First-principles data

Task: estimate the mTASK result for EuSe2 in #140 (at the r2SCAN+rVV10 geometry).
Answer: computed bandgap energy 0.00 eV

Task: estimate the G0W0@r²SCAN result for cubic CsPbCl3 (at the r2SCAN+rVV10 geometry).
Answer: computed E_g (direct) 3.79 eV

Task: estimate the PET-OMATPES (a learned potential that was trained on r²SCAN), at its own relaxed structure and not DFT's result for Si-wadeite (K2Si4O9).
Answer: mean atomic volume 12.0 Å³/atom
In experiments on it, the volume is 12.00 Å³/atom (diffraction).

Task: estimate the AM05 result for half-Heusler TiCoSb in F-43m.
Answer: effective isotropic shear modulus μ 82.8 GPa, E (polycrystalline average) 211 GPa, isotropic Poisson ratio ν 0.276, c11 288 GPa, c12 91.3 GPa and c13 91.3 GPa
In experiments on TiCoSb (F-43m), the Young's modulus is 196 GPa (sound velocities).

Task: estimate the PBE+D3 result for YAu3 in #59.
Answer: E_f -0.73 eV per atom

Q: What does HSE06+D3 give for Mn2SiO4 in #62 (remark: D3 may have made this false)?
A: The computed bandgap energy is 3.84 eV.

Q: What does r²SCAN+D4 give for TiFe in #221?
A: The lattice parameter a is 2.933 Å.
When it is measured, a = 2.976 Å (diffraction).

Task: estimate the optB86b-vdW result for monoclinic ZnAs2.
Answer: lattice parameter a 9.299 Å, b-axis lattice constant 7.710 Å, c-axis lattice parameter 8.061 Å and angle β between lattice vectors a and c 102.54 degrees
As measured, it has a = 9.287, b = 7.691, c = 8.01 Å (X-ray diffraction, on the paper's own axes).

Task: estimate the r²SCANh result for K2Mo3O10 in #15.
Answer: computed bandgap energy 4.66 eV

Task: estimate the PBEsol result for LaSbS2Br2 in P21/c.
Answer: lattice parameter a 8.713 Å, b-axis lattice constant 9.164 Å, c-axis lattice parameter 16.928 Å and angle β between lattice vectors a and c 104.43 degrees

Q: What does r²SCAN+D4, with HSE06's ε∞ give for GdFeO3 in #62?
A: The total (electronic + ionic) dielectric constant is 30.1.

Q: What does rev-vdW-DF2 give for Mo2N in #141?
A: The net magnetization is 0.00 μ_B/atom.

Task: estimate the RPBE result for ThSi2-type BaGe2 in #141.
Answer: E_f -0.49 eV per atom

Task: estimate the RPBE result for AlB2-type VB2 in P6/mmm.
Answer: c33 464 GPa, c44 213 GPa and c66 272 GPa

Task: estimate the optB88-vdW result for EuCdGeSe4 in #40 (remark: in its own antiferromagnetic order).
Answer: net magnetization 0.00 μ_B/atom

Q: What does RPBE give for rock-salt LiH?
A: The E_f is -0.35 eV per atom.
In experiments on it, the formation enthalpy is -21.61 kcal/mol (rock-salt, 298 K).